Calculated properties

TM gives Sc2MoB6 [P6/mmm] a formation energy of -0.86 eV per atom.

MACE-MPA-0 (machine-learned potential) gives RbYSnBr6 [P312] a lowest optical phonon at the zone centre (negative if imaginary) of 21.56 cm⁻¹.

HSE06+D3(BJ) gives Al4TeSe3At4 [P1] (remark: doubtful) an electron effective mass of 0.35 electron masses.

DFT-PBEsol predicts that orthorhombic ruthenium diboride ((010) plane strained biaxially by +1%) has a phonon-limited resistivity at 300 K of 31.1 μΩ cm. Measurements on unstrained RuB2 (orthorhombic layered, puckered boron honeycomb, Pmmn) find a resistivity of 22.5 μΩ cm (315 K, electrical transport).

hybrid DFT (HSE06) gives HfFeNiSi2 [I-4m2] a bulk modulus of 202 GPa.

LAK predicts that HgZn3SeS3 [Pmm2] (remark: doubtful: it includes the strain energy of another functional's geometry) has a formation energy of -0.79 eV per atom.

DFT (r2SCAN) gives MgSiAsP [I2_12_12_1] a volume of 22.1 Å³ per atom.

OFR2 gives In2Al2P3As [P-4m2] a formation energy of -0.46 eV per atom.

DFT (r2SCAN) predicts that Hf2Zr2P [P-3m1] has a density of 8.790 g/cm³, a mean distance to the nearest neighbour of 2.796 Å, a lattice constant a of 3.402 Å, a lattice constant c of 10.75 Å and a mean distance from the P site to its 6 nearest neighbours of 2.554 Å.

LDA+U gives CdSnSeO6 [P312] an electron effective mass of 0.24 electron masses.

MACE-MPA-0 (machine-learned potential) gives Cu2CdGeSeTe3 [Cm] (+1.5% biaxial strain in (001), no Poisson relaxation) an energy relative to the unstrained cell of 3.801 meV/atom and a mean in-plane stress, positive in tension of 1.389 GPa.

DFT (LDA) gives 4Hb-TaS2 [P63/mmc] (-0.75% biaxial strain in the (11-20) plane) a density of states within about 0.4 eV of the Fermi level of 0.525 states/eV per atom.

DFT (LDA) predicts that CaLaBiTe [R3m] has a lowest optical phonon at the zone centre (negative if imaginary) of 88.43 cm⁻¹.

hybrid DFT (HSE06) gives ZrTaNb [I4mm] a formation energy of 0.09 eV per atom.

DFT-PBEsol predicts that Ba2Y2O5 [C2/m] has a calculated band gap of 2.88 eV.

MGGAC predicts that nickel monoaluminide [Amm2] (at the lattice parameters of AgAl) has a density of states within about 0.2 eV of the Fermi level of 0.534 states/eV per atom.

MACE-MPA-0 (machine-learned potential) gives Cu2AlGaS2Se2 [C2] a volume of 20.7 Å³ per atom.

HSE06+D3(BJ) predicts that Ga2Al2Te3S3 [Cm] (remark: doubtful) has an electron effective mass of 0.42 electron masses.

hybrid DFT (HSE06) predicts that BaHgSe2 [Amm2] (ε_[100] = +1%, uniaxial) has a calculated smallest direct gap of 2.039 eV. Measurements on unstrained BaHgSe2 (Pmc21) find a band gap of 1.56 eV (optical diffuse reflectance spectroscopy).

r2SCAN+D3(BJ) predicts that lanthanum(II) bromide [R3m] ((0001) plane strained biaxially by +2.4%) has a volume of 34.8 Å³ per atom. Experimentally, unstrained LaBr2 (P63/mmc) has a volume of 33.71 Å³/atom (diffraction).

Stillinger-Weber (force field) predicts that Cd3ZnS3Te [P3m1] ((0001) plane strained biaxially by +1.5%) has an energy relative to the unstrained cell of 4.553 meV/atom and a mean in-plane stress, positive in tension of 1.815 GPa.

DFT-PBEsol gives BaSr4Te5 [C2/m] a static dielectric constant of 11.8.

r2SCAN+rVV10 predicts that orthorhombic cupric telluride ((001) plane strained biaxially by +4.5%) (remark: doubtful) has an energy relative to the unstrained cell of 20.36 meV/atom.

rVV10 gives Y2AlInBr8 [P-1] a hole mass (harmonic mean over directions) of 0.594 m_e, a shear modulus (Hill average) of 7.26 GPa, a Young's modulus (Hill average) of 18.87 GPa and a Poisson's ratio (Hill average) of 0.300.

r2SCAN+D3(BJ) predicts that Nb3SeTe8 [C2/m] has a formation energy of -0.28 eV per atom.

hybrid DFT (HSE06) gives LaMn2AlGaC [P4mm] (remark: doubtful) a lowest optical phonon at the zone centre (negative if imaginary) of 133.9 cm⁻¹.

DFT-PBEsol predicts that RbY2InS4 [P-6m2] has a volume of 25.4 Å³ per atom.

DFT (r2SCAN) predicts that Zn4Al3GaAs4O4 [P1] has a volume of 16.5 Å³ per atom.

SCAN gives Si7C [Pmm2] (ε_[010] = +1.2%, uniaxial) a volume of 17.3 Å³ per atom.

LAK gives ReSeTe [Pm] a density of states within about 0.2 eV of the Fermi level of 0.248 states/eV per atom.

DFT (r2SCAN) predicts that CuAgSn [P4/nmm] (on the lattice of CuInSn) has a resistivity times mean free path, ρλ (along c) of 12.46 10⁻¹⁶ Ω m².

r2SCAN+rVV10 predicts that RbNaI2O6 [Pm] has a formation energy of -1.06 eV per atom.